DFT results

We ran PBE on InGaSe2 [I222] and found that its cell volume per atom is 26.7 A^3/atom.

When Hg3Ca2Ge [R-3m, No. 166] (uniaxial strain ε = +1% along [11-20]) is calculated with PBEsol, the cell volume per atom is 22.6 A^3/atom.

We ran SevenNet-0 (machine-learned potential) on TaCuS3 [Pnma, No. 62] (ε_biax = +1% in the (001) plane) and found that its cell volume per atom is 20.4 A^3/atom. As measured, unstrained TaCuS3 (Pnma) has a volume of 19.80 Å³/atom (diffraction).

We ran GFN1-xTB (tight binding) on B6N5As [Amm2] and found that its cell volume per atom is 9.6 A^3/atom.

When Cd3F2Br4 [I4/mmm] is calculated with SevenNet-0 (machine-learned potential), the cell volume per atom is 31.4 A^3/atom.

When TiZrSe4 [P-4m2, No. 115] is calculated with SevenNet-l3i5 (machine-learned potential), the cell volume per atom is 23.3 A^3/atom. Experiment gives TiZrSe4 (P2/m) a volume of 23.13 Å³/atom (diffraction).

When Al3Y2BN6 [P3m1, No. 156] is calculated with PBE, the cell volume per atom is 12.3 A^3/atom.

We ran PBE on AlGaIn2N4 [Pm, No. 6] (ε_biax = +1% in the (010) plane) and found that its cell volume per atom is 13.6 A^3/atom.

We ran r2SCAN on Pb2SnS3 [P-3m1] and found that its cell volume per atom is 26.0 A^3/atom.

We ran SevenNet-l3i5 (machine-learned potential) on NdLaO3 [P3m1, No. 156] (ε_biax = +1.6% in the (0001) plane) and found that its cell volume per atom is 16.4 A^3/atom.

We ran rev-vdW-DF2 on TaBiPb2O6 [Pmm2, No. 25] (external pressure of 6 GPa) and found that its cell volume per atom is 15.5 A^3/atom.

When TiSi3O8 [C2/m] is calculated with rigid-ion Morse (force field), the cell volume per atom is 8.9 A^3/atom.

We ran PBEsol on NiNa2O2 [P-3m1, No. 164] and found that its cell volume per atom is 13.6 A^3/atom. In experiments on NiNa2O2 (Cmc21), the volume is 11.84 Å³/atom (diffraction).

When high quartz (silica) is calculated with PET-OMAD-S (machine-learned potential), the cell volume per atom is 13.9 A^3/atom. When it is measured, the volume is 13.23 Å³/atom (diffraction).

When InCu [R-3m, No. 166] is calculated with PBE+SOC, the cell volume per atom is 18.6 A^3/atom.

We ran PBEsol on Al4PAsSb2 [R3m, No. 160] and found that its cell volume per atom is 25.3 A^3/atom.